Computed values

Within MACE-MPA-0 (machine-learned potential), Li2NbTaO6 in R3 is found to have a volume of 12 Å³ per atom.

YCd3 in Fm-3m (pressurized to 3 GPa) was studied in LDA (VWN), where its density of states within about 0.2 eV of the Fermi level equals 0.325 states/eV per atom and its mean Fermi velocity equals 8.326 10⁵ m/s.

Within GGA-PBE, a sheet of WMoS4 (+0.75% uniaxial strain along a shortest lattice vector) (remark: doubtful) is found to have a hole mass (harmonic mean over directions) of 2.787 m_e.

In experiments on InP (F-43m), the volume is 25.27 Å³/atom (diffraction). Within GGA-PBE, zinc-blende InP is found to have a volume of 26 Å³ per atom.